Calculated properties

At the DFT (PBE) level, the (11-20) facet of vanadium nitride VN (space group P6_3mc) (5.9 Å film) (remark: doubtful: the gap is so narrow that the bands may be crossed or inverted) shows a computed smallest direct gap of 0.242 eV.
According to HSE06 hybrid DFT, the (010) surface of ScAlN2 (space group C2/m) (4.5 Å film) has a computed smallest direct gap of 1.325 eV.
According to DFT (PBE), the (110) surface of Mg3ZnO4 (space group P4/mmm) (10.6 Å film) has a computed smallest direct gap of 3.131 eV.
At the DFT (PBE) level, GeSc2SeTe3 (space group Imm2) (remark: doubtful: the gap is so narrow that the bands may be crossed or inverted) shows a computed smallest direct gap of 0.210 eV.
According to PBE+D3, the (11-20) surface of Al2PSb (space group R3m) (4.1 Å film) has a computed smallest direct gap of 1.958 eV.
At the HSE06@PBE level, a (10-10) film of indium arsenide InAs (about 8 Å thick, with P for the outermost As) shows a computed smallest direct gap of 1.480 eV.
According to r2SCAN meta-GGA, the (010) surface of monoclinic ZrO2 (space group P21/c) (7.9 Å film) has a computed smallest direct gap of 2.563 eV. Experimentally, bulk ZrO2 (monoclinic, P21/c) has a smallest direct gap of 5.3 eV (electron energy loss spectroscopy).
According to HSEsol, the (110) facet of Ga4GeS8 (space group C2/m) (7.0 Å film) (remark: doubtful: the cells may differ in a second way, such as a distortion that only some of them made, so their differences needn't come from the stated change) has a computed smallest direct gap of 3.024 eV.